Simulation summary

With SOGGA11, we obtain for Al substituting for Co in CoSn2 (I4/mcm) (1 in 8) a density of states within about 0.4 eV of the Fermi level of 0.543 states/eV per atom.
Calculations on the (100) face of monoclinic Ta₄CS₅ (C2/m) (t_film = 7.3 Å) with DFT-r2SCAN yield a theoretical band gap of 0.00 eV.
With r2SCAN+rVV10, we obtain for Zn substituting for Sn in TiCoSn (Pnma) (1 in 8) (remark: doubtful: it includes the strain energy of another functional's geometry) a substitution energy of 1.00 eV.
Calculations on orthorhombic CsRbTlCl₅ (Imm2) with optB88-vdW (remark: doubtful: it includes the strain energy of another functional's geometry) yield an energy of mixing from Cs2TlCl5 and Rb2TlCl5 in the I4mm structure of 3.054 meV/atom.
With vdW-DF-C09, we obtain for the (010) face of monoclinic MgPd₃P (P2₁/m) (t_film = 3.9 Å) a density of states within about 0.2 eV of the Fermi level of 0.432 states/eV per atom.
With r2SCAN+SOC, we obtain for a neutral gold vacancy defect (v_{Au}) (10-fold site) in tetragonal Au₆Cu (P4/mmm) (28 atoms per supercell) a density of states within about 0.4 eV of the Fermi level of 0.288 states/eV per atom.
Calculations on a neutral O vacancy (site 1 of 9) in GaAlO3 (Cm) (30-atom cell) with DFT-PBEsol yield a theoretical widest gap near the Fermi level of 2.771 eV and a theoretical gap between filled and empty levels of 2.771 eV. In experiments on GaAlO3 (alloy, R-3c), the band gap is 6.45 eV (film, XPS energy-loss onset).
Calculations on the (101̄0) face of hexagonal La₆RhSn₂ (P6̄2m) (t_film = 22.0 Å) with BLYP yield a density of states within about 0.2 eV of the Fermi level of 1.150 states/eV per atom.
Calculations on VTa3NbC5 (R3m) with DFT-r2SCAN yield a density of states within about 0.4 eV of the Fermi level of 0.373 states/eV per atom.
With mBEEF, we obtain for a neutral Cu vacancy in PdCuIn4 (I422) (24-atom cell, from the pure elements) (remark: doubtful: it includes the strain energy of another functional's geometry) a defect formation energy of 0.48 eV.
Calculations on monoclinic VPt₂S₄Te₂ (C2/m) with HISS (remark: doubtful) yield a density of states within about 0.2 eV of the Fermi level of 0.202 states/eV per atom and a spin polarisation near the Fermi level of 9.65 %.
With DFT-PBEsol, we obtain for orthorhombic AuAg₄In (Cmmm) an elastic Debye temperature of 206.6 K.
With DFT-PBEsol, we obtain for neutral copper on the silver site (Cu_{Ag}) (site 1 of 2) in tetragonal Au₁₂Ag₃Cu (P4/mmm) (32 atoms per supercell) a density of states within about 0.4 eV of the Fermi level of 0.291 states/eV per atom.
Calculations on monoclinic Co₂Cu₅ (C2/m) with EAM (force field) yield a bulk modulus of 130 GPa.
With DFT-PBEsol, we obtain for monoclinic La₂GaAl₂Si₃ (Pm) an energy of formation of -0.52 eV/atom.
Calculations on a 2D sheet of trigonal SbSeCl (P3m1) (3 ML) with r2SCAN+D3(BJ) yield a mean distance to the nearest neighbour of 2.803 Å, a height between the outermost atoms of 15.60 Å and a mean spacing of the layers of 6.177 Å.
Calculations on indium on the hafnium site (In_{Hf}) in monoclinic hafnium disilicide (HfSi₂) (C2/c) (1 out of 10) with DFT-PBEsol yield a substitution energy of 4.90 eV.
Calculations on Cu substituting for Pt in HfPtNi4 (F-43m) (1 in 4) with BEEF-vdW yield a substitution energy of 0.86 eV.
With PBEsol+D3(BJ), we obtain for the (100) face of orthorhombic Ga₂AlN₂P (Imm2) (t_film = 8.5 Å) an ionization energy of 5.42 eV.
Calculations on a 2D sheet of rhombohedral Sn₂Te₃ (R3̄m) (layer number N = 1) with DFT (LDA) (remark: doubtful) yield a density of states within about 0.2 eV of the Fermi level of 0.543 states/eV per atom.
Calculations on a neutral selenium vacancy defect (v_{Se}) (6-fold site) in rhombohedral Sn₃Se₄ (R3̄m) (28-atom supercell, Se-rich conditions) with DFT-r2SCAN (remark: doubtful: it includes the strain energy of another functional's geometry) yield a defect formation energy of 1.18 eV.
With SOGGA, we obtain for a neutral Y vacancy (site 2 of 2) in Y2Sc5InN8 (R3m) (48-atom cell, from the pure elements) (remark: doubtful: it includes the strain energy of another functional's geometry) a defect formation energy of 8.77 eV.
With DFT-r2SCAN, we obtain for the (11-20) surface of TiZnGa (P-6m2) (8.4 Å film) a density of states within about 0.2 eV of the Fermi level of 0.617 states/eV per atom.
Calculations on strontium on the barium site (Sr_{Ba}) in tetragonal BaCaZn (P4/mmm) (doped with 25% strontium) with DFT-HSE06 yield a density of states within about 0.4 eV of the Fermi level of 0.752 states/eV per atom.